DFT results

TaTiN$_{2}$ (space group Cmc2$_{1}$) by r2SCAN+SOC → ΔH$_{f}$ -1.45 eV atom⁻¹
Hf2NbZn (space group P4/mmm) by DFT-PBEsol → wavenumber of the lowest-lying optical phonon at the Brillouin zone centre (negative if imaginary) 95.45 1/cm, ab-plane electron-phonon resistivity at 300 K 27.85 μΩ cm, phonon contribution to the c-axis resistivity at 300 K 57.69 μΩ cm, electron-phonon coupling constant λ 0.805, electron mean free path λ (300 K) 2.720 nm
HfTiGe2O8 (space group I-4), at 4 GPa by DFT-PBEsol → static dielectric constant 24.9
Sn$_{3}$SeS$_{5}$ (space group R3), uniaxially strained by -2.25% along [11$\bar{2}$0] by r2SCAN+D3(BJ) → a-axis length 6.378 angstrom, c 18.16 angstrom, density ρ 4.706 g/cm^3, mean nearest-neighbour distance 2.556 angstrom, shortest bond length from Sn to its first coordination sphere 2.540 angstrom, longest Sn bond length in the first coordination shell 2.685 angstrom
SrBeSbH (space group P3m1) by PET-MAD-S 1.6 (machine-learned potential) → elastic constant C$_{44}$ 36.30 GPa, isotropic Poisson ratio (VRH) 0.196, longitudinal sound speed in the polycrystalline material 4.515 km s⁻¹, v$_{t}$ (polycrystal) 2.776 km s⁻¹, Θ$_{D}$ (elastic) 340.9 K
CoPd$_{3}$ (space group P4/mmm), under biaxial strain of +1% in the (001) plane by SOGGA (remark: without LO-TO splitting) → top zone-centre optical mode 255 1/cm
LiO (space group P$\bar{6}$m2), shear strain of +1.5% between the [0001] and [11$\bar{2}$0] directions by DFT-PBEsol (remark: without LO-TO splitting) → top zone-centre optical mode 838 1/cm [lab value: unstrained LiO (P63/mmc): highest zone-centre phonon = 788 cm⁻¹ (powder, Raman)]
AgLaSn (space group I4/mmm) by SevenNet-0 (machine-learned potential) → average volume per atom 27.7 Å³/atom
Cu$_{3}$Sn (space group P6$_{3}$/mmc), under biaxial strain of +1.5% in the (11$\bar{2}$0) plane by DFT-PBEsol (remark: without LO-TO splitting) → top zone-centre optical mode 217 1/cm
Cr3Si-type Zr$_{3}$Hg by PET-OMAD-S (machine-learned potential) (remark: without LO-TO splitting) → top zone-centre optical mode 224 1/cm
CuGePS (space group R3m) by DFT-HSE06 → ΔH$_{f}$ -0.30 eV atom⁻¹
Mg$_{2}$TeO$_{5}$ (space group Cmcm) by DFT-r2SCAN → average ε$_{∞}$ 3.139, n$_{∞}$ (orientational average) 1.772